Calculated properties

zinc-blende ZnSe (F-43m) by MACE-MPA-0 (machine-learned potential) → mean atomic volume 23.7 Å3/atom [experiment: volume = 22.55 Å³/atom (diffraction)]
Pt₃Fe (Pm3̄m), same cell size and shape as Ni₃Fe by GGA-PBE → elastic Debye temperature θD 505.1 K
Hf2Pt2S7Se (Cm) by GGA-PBEsol → ΔHf -0.98 eV/atom
KNbS₃ (R3m) by MACE-MPA-0+D3(BJ) (machine-learned potential) → elastic stiffness constant C11 77.47 GPa, elastic stiffness constant C12 47.37 GPa, elastic stiffness constant C13 34.70 GPa, elastic stiffness constant C33 75.95 GPa, elastic stiffness constant C44 -0.82 GPa
Ag₂InGe (Fm3̄m) by GGA-PBE → ΔHf 0.15 eV/atom
zinc germanium nitride (P3m1), same cell size and shape as ZnSiN₂ by revPBE+D3(BJ) → elastic stiffness constant C44 29.76 GPa, Voigt-Reuss-Hill Poisson ratio ν_VRH 0.393, vL (polycrystal) 7.070 km s⁻¹, polycrystalline shear wave velocity 2.969 km s⁻¹, elastic Debye temperature θD 458.1 K
ordered ZnS₀.₆₂₅Se₀.₃₇₅ (P3m1), +3% equibiaxial strain in (0001) by Stillinger-Weber (force field) → total energy per atom referenced to zero strain 15.44 meV/atom, average in-plane stress (tensile positive) 3.920 GPa
potassium niobate (P4mm) by GW (G₀W₀@LDA) → computed minimum vertical band gap 3.869 eV
AlGaPAs (Pmc2₁) by GGA-PBEsol → mean atomic volume 21.5 Å3/atom
ScNbO4 (P-4m2) by PET-OMat-S (machine-learned potential) → mean atomic volume 11.0 Å3/atom
vanadium dioxide (P4₂/mnm), same cell size and shape as SnO₂ by GGA-PBEsol → mean nearest-neighbour distance 2.040 Å, average distance from the V site to its 6 nearest neighbors 2.062 Å
VRuNiSi (I4̄m2), at a pressure of 16 GPa by GGA-PBEsol → density of states N(E) averaged over approximately EF ± 0.2 eV 0.963 states/eV per atom, average electron speed at the Fermi level 2.140 10⁵ m/s, DOS spin polarization near EF -16.46 %, maximum local spin moment 0.595 μB
trigonal tellurium, +1.5% equibiaxial strain in (112̄0) by PBE+D3(BJ) → lattice constant a 4.341 Å, cell parameter along the c axis 6.050 Å, D_calc 6.524 g/cc, mean nearest-neighbour distance 2.930 Å, minimum distance from Te to its nearest neighbors 2.927 Å, maximum distance from Te to its first-shell neighbors 2.935 Å [experiment: unstrained Te (A8, P3121): a = 4.456, c = 5.927 Å (298 K); unstrained Te (hexagonal-rhombohedral, metallic, P3121): density = 6.24 g/cm³]
Pr₂PdO₄ (I4/mmm), same cell size and shape as Pr₂CuO₄ by GGA-PBEsol → net magnetization 0.50 μB per atom
zinc-blende SiGe (F-43m), -1.2% biaxial strain in the (110) plane by GFN1-xTB (tight binding) → min. optical phonon freq. at Γ (imag. as negative) 336.6 cm-1
ordered Hg₀.₅Mg₀.₅S (P3m1), ε_[0001] = -1%, uniaxial by BLYP → mean atomic volume 26.6 Å3/atom
Ag₅NBr₂ (R3̄m) by PET-OMat-S (machine-learned potential) → mean atomic volume 21.4 Å3/atom
molybdenum phosphide (P6₃/mmc) by AM05 → density of states N(E) averaged over approximately EF ± 0.4 eV 0.437 states/eV per atom
ordered Hg₀.₂₅Zn₀.₇₅Se (Cm), same cell size and shape as HgZn₃S₄ by HSE06@PBE (remark: doubtful: the cells may differ in a second way, such as a distortion that only some of them made, so their differences needn't come from the stated change) → computed energy gap 2.02 eV
Pb₃Sn₂Se₂Te₃ (I4mm) by GGA-PBE → lattice constant a 4.506 Å, cell parameter along the c axis 32.16 Å, D_calc 7.117 g/cc, mean nearest-neighbour distance 3.033 Å, minimum distance from Sn to its nearest neighbors 3.040 Å, maximum distance from Sn to its first-shell neighbors 3.374 Å
Ge₂SbGaTe₅ (P3m1), -0.8% equibiaxial strain in (0001) by GGA-PBE → density of states N(E) averaged over approximately EF ± 0.2 eV 0.296 states/eV per atom
Ga₃PAs₂ (P3m1) by SevenNet-0 (machine-learned potential) → mean atomic volume 22.7 Å3/atom
Sr₂TiRuS₆ (I4/m) by PW91 → mean atomic volume 20.7 Å3/atom
BaMnCu₉P₄ (C2/m) by GGA-PBE → mean atomic volume 14.7 Å3/atom